Ca2PdO2Cl2 (I4/mmm) by DFT (PBEsol) => mean atomic volume 16.7 Å^3/atom
cubic Rb₂SiF₆, ε_[001] = +1%, uniaxial by PET-OMAD-S (machine-learned potential) => mean atomic volume 16.7 Å^3/atom
Ti₃W₃Al₂C₄ (P3m1, trigonal) by DFT (r2SCAN) => mean atomic volume 12.4 Å^3/atom
LuYOsZn (F-43m, cubic) by DFT (PBEsol) => mean atomic volume 19.4 Å^3/atom
ZnGeN2 (R3m), +1.6% biaxial strain in the (0001) plane by PET-OMAD-S (machine-learned potential) => mean atomic volume 11.8 Å^3/atom [lab value: unstrained ZnGeN2 (Pna21): volume = 11.40 Å³/atom (diffraction)]
cubic perovskite BaZrO₃ by rigid-ion Morse (force field) => mean atomic volume 14.8 Å^3/atom [lab value: volume = 14.73 Å³/atom (diffraction)]
Pb2ZrHfO6 (P4/mmm) by DFT (PBE) => mean atomic volume 14.5 Å^3/atom
Sr₂ZrNbO₆ (P4/mmm, tetragonal), starting from the P4mm structure by MACE-MPA-0 (machine-learned potential) => mean atomic volume 14.2 Å^3/atom
SiGe₅N₈ (Pm, monoclinic), (001) biaxial strain, ε = +0.5% by DFT (LDA) => mean atomic volume 12.0 Å^3/atom
InAl₃AsBi₃ (Cm, monoclinic), (001) biaxial strain, ε = +2.4% by DFT (PBEsol) => mean atomic volume 31.5 Å^3/atom
β-Fe₂PO₅ by CHGNet 0.3.0 (machine-learned potential) => mean atomic volume 11.7 Å^3/atom [lab value: volume = 11.13 Å³/atom (17 K, diffraction)]
Ru₂Cu₃Al₃ (P-6m2, hexagonal) by SevenNet-l3i5 (machine-learned potential) => mean atomic volume 14.7 Å^3/atom
Ba₂YNbO₆ (Fm-3m, cubic), (111) biaxial strain, ε = +2% by LAK => mean atomic volume 16.1 Å^3/atom [lab value: unstrained Ba2YNbO6 (Fm-3m): volume = 14.99 Å³/atom (diffraction)]
PdPtSe₂ (P-3m1, trigonal) by DFT (r2SCAN) => mean atomic volume 18.7 Å^3/atom
SnPtS₂Te₂ (P2/m, monoclinic), (001) biaxial strain, ε = +1.5% by PET-OMAD-S (machine-learned potential) => mean atomic volume 24.0 Å^3/atom
PbSrTi₂O₆ (Fm-3m, cubic), ε_[001] = +1%, uniaxial by DFT (r2SCAN) => mean atomic volume 12.2 Å^3/atom